Within HSE06, fluorite-type BaBr2 (Fm-3m) is found to have a calculated band gap of 5.79 eV.

vacancy-ordered double perovskite Rb2ZrI6 (Fm-3m) was studied in HSE06, where its calculated band gap equals 2.54 eV.

Within HSE06, IrAsSe (P213) is found to have a calculated band gap of 2.09 eV.

Within HSE06, HfSnGeO6 (P312) is found to have a calculated band gap of 5.41 eV.

Within DD-RSH-CAM with spin-orbit coupling, bismuth thiochloride (Pnma) is found to have a calculated band gap of 2.11 eV. In the lab, it shows a band gap of 1.89 eV (experimental value quoted from Springer Materials).

CaRuCdH6 (F-43m) was studied in r2SCAN, where its calculated band gap equals 3.08 eV.

Within r2SCAN, Zr3Al5Sb2 (Cmmm) is found to have a calculated band gap of 0.00 eV.

Within HSE06, half-Heusler HfPtGe is found to have a calculated band gap of 1.52 eV.